DFT results

| formula | symmetry | system | measured | functional | remark | result |
|---|---|---|---|---|---|---|
| GaInSTe | Pmn2<sub>1</sub>, orthorhombic | uniaxial strain ε = -1.5% along [100] | - | RPBE | doubtful | CBM effective mass 0.25 m_0 |
| Ga<sub>2</sub>GeSiO<sub>7</sub> | Cm, monoclinic | - | - | r2SCAN | doubtful | orientationally averaged effective hole mass (harmonic average) 2.107 m_0 |
| Cu2IrAg | C2/m | - | - | TPSS | - | mean density of states in a window of roughly ±0.2 eV centred on E<sub>F</sub> 0.658 states/eV per atom; avg. Fermi velocity v<sub>F</sub> 4.019 10⁵ m/s |
| VZrHfSe<sub>6</sub> | - | 2D sheet, +0.5% in-plane biaxial strain | - | PW91 | - | mean density of states in a window of roughly ±0.2 eV centred on E<sub>F</sub> 0.658 states/eV per atom; spin polarization P close to the Fermi level 36.67 %; maximum site-projected spin moment 1.725 μ_B |
| Ag<sub>3</sub>Cu<sub>2</sub>Au<sub>3</sub> | P-4m2, tetragonal | biaxial ε<sub>∥</sub> = +1.5%, (001) plane | - | PBE | - | unit-cell parameter a 4.100 angstrom; c-axis lattice parameter 7.901 angstrom; ρ 13.02 g/cm^3; nearest-neighbor distance averaged over all atoms 2.843 angstrom; minimum distance from Cu to its nearest neighbors 2.839 angstrom; maximum distance from Cu to its first-shell neighbors 2.899 angstrom |
| trigonal WVS3Se | P3m1 | at the lattice parameters of WMoS3Se | - | LDA | - | net spin moment 0.11 μ_B/atom |
| V3Fe2PbO8 | Ama2 | - | - | PBE+U | - | net spin moment 0.07 μ_B/atom |
| NiPtRu<sub>2</sub> | P4/mmm, tetragonal | - | - | PBEsol | - | mean atomic volume 13.1 Å3/atom |
| MnBaSb<sub>2</sub> | I4/mmm, tetragonal | - | ordered moment = 3.95 μB (for Mn, at 4 K, by neutron diffraction, on a single crystal) | HSE03 | - | maximum site-projected spin moment 4.234 μ_B |
| Hg2FI | I4mm | - | - | SevenNet-0 (machine-learned potential) | - | formation enthalpy -0.74 eV atom⁻¹ |
| Sn<sub>2</sub>NiCu<sub>5</sub> | Amm2, orthorhombic | - | - | PET-OMat-S (machine-learned potential) | - | Voigt–Reuss–Hill shear modulus 41.94 GPa; Young's modulus (Voigt–Reuss–Hill average) 112.0 GPa; isotropic Poisson ratio (VRH) 0.336; speed of sound (longitudinal, polycrystalline) 4.338 km s⁻¹; transverse acoustic velocity v<sub>T</sub> in polycrystalline form 2.157 km s⁻¹; Debye temperature from elastic constants 298.1 K |
| zirconium diselenide | Pca2<sub>1</sub>, orthorhombic | - | ZrSe2 (P-3m1): density = 5.47 g/cm³ | r2SCAN | - | ρ 5.903 g/cm^3; nearest-neighbor distance averaged over all atoms 2.656 angstrom; unit-cell parameter a 6.732 angstrom; cell parameter along the b axis 6.423 angstrom; c-axis lattice parameter 6.483 angstrom; minimum Zr–neighbor distance d<sub>min</sub> 2.606 angstrom |
| VPtS4 | P2/m | at 0.5 GPa | - | PBE+D3(BJ) | - | maximum distance from Pt to its first-shell neighbors 2.408 angstrom; volumetric change -1.034 % |
| cubic BTO | Pm-3m, cubic | uniaxial strain ε = +3% along [111] | unstrained BaTiO3 (Pm-3m): band gap = 3.41 eV (thermal gap from high-temperature equilibrium conductivity (above 600 C), conductivity minimum vs PO2) | PBEsol | - | calculated minimum direct band gap 1.765 eV |
| nickel cobalt sulfide | Fd-3m, cubic | uniaxial strain ε = -0.8% along [110] | - | PBEsol | - | mean atomic volume 13.8 Å3/atom |
| trigonal NaK<sub>3</sub>Se<sub>2</sub>O<sub>8</sub> | - | uniaxial strain ε = -3% along [1-100] | - | r2SCAN | - | minimum optical phonon frequency ω<sub>min</sub> at the Γ point (imaginary modes negative) 39.22 1/cm; average ε<sub>∞</sub> 2.449; static refractive index n(0) averaged over directions 1.565 |
| beta-Si3N4 | P63/m | - | electronic permittivity = 4, refractive index = 2.02 (β, single crystal, at 589 nm, in the basal plane, immersion) | PBE | - | minimum optical phonon frequency ω<sub>min</sub> at the Γ point (imaginary modes negative) 176.6 1/cm; average ε<sub>∞</sub> 4.272; static refractive index n(0) averaged over directions 2.067; birefringence n<sub>∥</sub> − n<sub>⊥</sub> relative to the optic axis 0.020 |
| RuPdGe2 | P21 | -1.2% biaxial strain in the (001) plane | - | PBE | - | unit-cell parameter a 4.832 angstrom; cell parameter along the b axis 4.884 angstrom; c-axis lattice parameter 5.103 angstrom; ρ 9.731 g/cm^3; nearest-neighbor distance averaged over all atoms 2.496 angstrom; minimum distance from Pd to its nearest neighbors 2.513 angstrom |
| LiSbO<sub>2</sub> | P4mm, tetragonal | uniaxial strain ε = +1.6% along [110] | - | rev-vdW-DF2 | without LO-TO splitting | highest Γ-point phonon frequency 511 1/cm |
| Hf<sub>2</sub>AgLaO<sub>6</sub> | P4/mmm, tetragonal | under an applied pressure of 8 GPa | - | optB88-vdW | - | calculated minimum direct band gap 1.842 eV |
| Mn5C2 | C2/c | +3% biaxial strain in the (001) plane | Mn5C2 (C2/c): a = 11.672, b = 4.586, c = 5.097 Å (298 K, neutron powder diffraction, on the paper's own axes); unstrained Mn5C2 (C2/c): density = 7.36 g/cm³ (X-ray) | PBEsol | - | unit-cell parameter a 11.78 angstrom; cell parameter along the b axis 4.570 angstrom; c-axis lattice parameter 4.783 angstrom; ρ 7.773 g/cm^3; nearest-neighbor distance averaged over all atoms 1.969 angstrom; minimum distance from C to its nearest neighbors 1.962 angstrom |
| Cd<sub>3</sub>BeS<sub>2</sub>Se<sub>2</sub> | P3m1, trigonal | - | - | PBEsol | - | mean atomic volume 23.6 Å3/atom |
| dhcp Al | P63/mmc | - | - | PBEsol | - | mean density of states in a window of roughly ±0.2 eV centred on E<sub>F</sub> 0.404 states/eV per atom |
| ordered Sn<sub>0.25</sub>Si<sub>0.25</sub>Ge<sub>0.5</sub> | P-4m2, tetragonal | - | - | SevenNet-l3i5 (machine-learned potential) | - | Voigt–Reuss–Hill shear modulus 24.59 GPa; Young's modulus (Voigt–Reuss–Hill average) 65.60 GPa; elastic stiffness coefficient c<sub>11</sub> 105.5 GPa; elastic stiffness coefficient c<sub>12</sub> 46.96 GPa; elastic stiffness coefficient c<sub>13</sub> 50.79 GPa; elastic stiffness coefficient c<sub>33</sub> 85.49 GPa |
| Cr<sub>2</sub>LaB<sub>6</sub> | Immm, orthorhombic | - | - | SevenNet-l3i5 (machine-learned potential) | - | formation enthalpy -0.58 eV atom⁻¹ |
| zinc indate | Pnma, orthorhombic | under an applied pressure of 1.5 GPa | - | PBEsol | - | maximum distance from O to its first-shell neighbors 2.243 angstrom; volumetric change -1.371 % |
| PtNbSe<sub>2</sub>Te<sub>2</sub> | Pm, monoclinic | - | - | PBE+D3(BJ) | - | mean density of states in a window of roughly ±0.2 eV centred on E<sub>F</sub> 0.564 states/eV per atom |
| CdIrTh | P-62m, hexagonal | - | - | LDA | doubtful: it includes the strain energy of another functional's geometry | formation enthalpy -0.58 eV atom⁻¹ |
| TaScBa<sub>2</sub>O<sub>6</sub> | Pmm2, orthorhombic | -3% (010) biaxial strain, out-of-plane dimension fixed | - | PBE | - | orientationally averaged effective hole mass (harmonic average) 1.596 m_0 |
| ordered Zr<sub>0.5</sub>Hf<sub>0.5</sub>O<sub>2</sub> | P2<sub>1</sub>, monoclinic | - | - | r2SCAN | doubtful | orientationally averaged effective hole mass (harmonic average) 2.553 m_0 |
| RbH8GaN4 | P4/n | - | - | PBEsol | - | CBM effective mass 0.40 m_0 |
| ordered AlP<sub>0.5</sub>As<sub>0.5</sub> | R3m, rhombohedral | biaxial ε<sub>∥</sub> = -0.5%, (0001) plane | - | PET-OMat-S (machine-learned potential) | - | strain energy per atom 0.553 meV atom⁻¹; average in-plane stress (tensile positive) -0.823 GPa |